compound & space group & method & least direct gap by QSGW with the vertex [eV] & band gap by QSGW with the vertex [eV] & measured \\
\hline
LiCl & P63mc & QSGW with the vertex & 9.66 & 9.66 & LiCl (Fm-3m): optical gap 8.6 eV (lowest absorption peak); LiCl (phase not stated): band gap 9.4 eV (minimum gap) \\
wurtzite indium(III) phosphide & P6$_{3}$mc, no. 186 & QSGW with the vertex & 1.44 & 1.44 & InP (P63mc): band gap 1.42 eV (nanostructure, 300 K, photoluminescence) \\